Computed values

- CsCl-type CsH in No. 221: PBE calculated smallest direct gap 2.737 eV; vs experiment: CsH (Fm-3m): band gap = 4.4 eV (at zero pressure)
- TiMoN2 in P3m1: LDA density of states within about 0.4 eV of the Fermi level 0.521 states/eV per atom, largest spin moment on one atom 0.000 μB
- L12 Ag3In, P = 5 GPa: PBEsol lattice constant a 4.080 Å, density 10.72 g/cm³, mean distance to the nearest neighbour 2.885 Å, shortest distance from Ag to its first shell of neighbours 2.885 Å, longest distance from Ag to its first shell of neighbours 2.885 Å, change in volume -4.277 %; vs experiment: Ag3In (Pm-3m) at ambient pressure: a = 4.144 Å (diffraction)
- monoclinic intermetallic ZrW2Mo in No. 10: EAM (force field) (remark: without LO-TO splitting) highest zone-center phonon frequency 266 cm-1
- B20 CoSi in P213, -2% biaxial strain in the (001) plane: PBEsol0 calculated smallest direct gap 0.857 eV
- Cl1 Sc1 Te1, 2D slab, under an in-plane biaxial strain of +1%: PBEsol (remark: doubtful) ionization energy 4.72 eV
- PtP2 in C2/c: SevenNet-l3i5 (machine-learned potential) formation energy -0.64 eV/atom
- rhombohedral Ba1 Br2 Ca1 F2 in No. 160: PBEsol hole mass (harmonic mean over directions) 1.808 m_e